Computed values

Within r²SCAN, ruthenium dioxide (RuO₂) (space group Pa3̄, #205) is found to have a volume of 9 Å³ per atom. Measurements on RuO2 (P42/mnm) find a volume of 10.46 Å³/atom (diffraction).
Within r²SCAN, the tantalum titanium silicide TaTi₃Si₄ (space group Pmmm, #47) (-0.8% (001) biaxial strain) is found to have a volume of 15 Å³ per atom.
the magnesium zinc oxide Mg₄Zn₃O₇ (space group R3m, #160) (pressurized to 8 GPa) was studied in rigid-ion Morse (force field), where its volume equals 9 Å³ per atom.
Within DFT-LDA, intermetallic Ti₂TaRh₆Pt₃ (space group Pmm2, #25) is found to have a volume of 14 Å³ per atom.
Within PET-OMAD-S (machine-learned potential), niobium phosphide (NbP) (space group I4₁md, #109) is found to have a volume of 16 Å³ per atom.
Within PET-OMat-S (machine-learned potential), the magnesium zinc selenide MgZnSe₂ (space group Cm, #8) (uniaxial [001] strain of +2.4%) is found to have a volume of 26 Å³ per atom.
Within r²SCAN, Ni₄TiGeO₈ (space group F4̄3m, #216) (remark: not the ground state) is found to have a volume of 10 Å³ per atom.
yttrium hexaboride (YB₆) (space group Pm3̄m, #221) was studied in r²SCAN, where its volume equals 10 Å³ per atom.